How well do first-principles methods describe BaAlSi4O3N5 (Cmc21)?

### Volume
| source | value | notes |
|---|---|---|
| r²SCAN | 12.92 Å³/atom | calculated |
| measured | 13.17 Å³/atom | 298 K, diffraction |